SevenNet-0 (machine-learned potential) run on SrMnPt [Imma] (remark: not the ground state) finished: bulk elastic modulus = 70 GPa
optB88-vdW run on cubic aluminium antimonide finished: bulk elastic modulus = 49 GPa; vs experiment: bulk modulus 58.2 GPa (zincblende)
PET-OMat-S (machine-learned potential) run on TaRuIrCo [No. 47] finished: bulk elastic modulus = 265 GPa
DFT-PBEsol run on Ga2AlSbAs2 [No. 156] finished: bulk elastic modulus = 61 GPa
PET-OMat-S (machine-learned potential) run on FeNi2 [No. 139] finished: bulk elastic modulus = 164 GPa
PET-MAD-S 1.6 (machine-learned potential) run on GaIn2PAs2 [No. 119] finished: bulk elastic modulus = 60 GPa
PET-OMat-S (machine-learned potential) run on TaTiC2 [P4/mmm] finished: bulk elastic modulus = 281 GPa
MACE-MPA-0+D3(BJ) (machine-learned potential) run on MgGeN2 [P3m1] finished: bulk elastic modulus = 136 GPa
SevenNet-0 (machine-learned potential) run on Cs2AuCuO2 [C2/m] finished: bulk elastic modulus = 16 GPa
DFT-PBEsol run on RuNiAl2 [No. 123] finished: bulk elastic modulus = 192 GPa
DFT-PBEsol run on InN (indium mononitride) [No. 216] finished: bulk elastic modulus = 137 GPa; vs experiment: InN (wurtzite, P63mc): bulk modulus 125.5 GPa (fitted with unusually high pressure derivative 12.7, angle-dispersive X-ray diffraction)
MACE-MPA-0 (machine-learned potential) run on HfGeN2 [P4/mmm] finished: bulk elastic modulus = 163 GPa
MACE-MPA-0 (machine-learned potential) run on Ag7CuNi4Sn4 [Pm] finished: bulk elastic modulus = 83 GPa
DFT-PBEsol run on InTe (indium(II) telluride) [No. 58] finished: bulk elastic modulus = 31 GPa; vs experiment: InTe (I4/mcm): bulk modulus 28.7 GPa (high-pressure diffraction)
MACE-MPA-0 (machine-learned potential) run on GaAl2P2N [No. 156] finished: bulk elastic modulus = 101 GPa
PET-OMAD-S (machine-learned potential) run on Al6P5As [No. 6] finished: bulk elastic modulus = 80 GPa
PET-MAD-S 1.6+D3(BJ) (machine-learned potential) run on ordered Ta0.5Nb0.5Sb [No. 44] finished: bulk elastic modulus = 123 GPa
PET-OMAD-S (machine-learned potential) run on B1 gallium mononitride finished: bulk elastic modulus = 247 GPa; vs experiment: bulk modulus 208 GPa (NaCl type, high-pressure phase, equation-of-state fit, high-pressure X-ray diffraction)
PET-OMat-S (machine-learned potential) run on Fe2CoPd [No. 10] finished: bulk elastic modulus = 162 GPa
r2SCAN+rVV10 run on Sc5AlN6 [No. 187] finished: bulk elastic modulus = 178 GPa
PET-OMat-S (machine-learned potential) run on RuBiFe2O6 [No. 146] (remark: not the ground state) finished: bulk elastic modulus = 127 GPa
PET-OMAD-S (machine-learned potential) run on ZrTi3Si3Ge [No. 6] finished: bulk elastic modulus = 138 GPa
SevenNet-l3i5 (machine-learned potential) run on PbTiO2Te [No. 99] finished: bulk elastic modulus = 68 GPa
MACE-MPA-0 (machine-learned potential) run on GaAlB2N4 [Cm] finished: bulk elastic modulus = 225 GPa
MACE-MPA-0 (machine-learned potential) run on ordered NbAs0.5P0.5 [No. 9] finished: bulk elastic modulus = 197 GPa
optB88-vdW run on cubic rhenium(VI) oxide finished: bulk elastic modulus = 247 GPa; vs experiment: bulk modulus 211 GPa (from measured elastic constants)
MACE-MPA-0 (machine-learned potential) run on Li5TaS5 [C2/m] finished: bulk elastic modulus = 45 GPa
DFT-PBEsol run on ordered VW0.5Mo0.5 [No. 225] finished: bulk elastic modulus = 254 GPa
GFN1-xTB (tight binding) run on Ga2AlP3 [No. 44] finished: bulk elastic modulus = 69 GPa
DFT (LDA) run on cubic barium metastannate [No. 221], with the lattice vectors of PbSnO3 finished: bulk elastic modulus = 209 GPa; vs experiment: BaSnO3 (cubic perovskite, Pm-3m): bulk modulus 178 GPa (powder, high-pressure x-ray diffraction)
DFT-r2SCAN run on pyrite-type PtSb2 [Pa-3] finished: bulk elastic modulus = 119 GPa
DFT-PBEsol run on Ta2MoLi [No. 225] finished: bulk elastic modulus = 173 GPa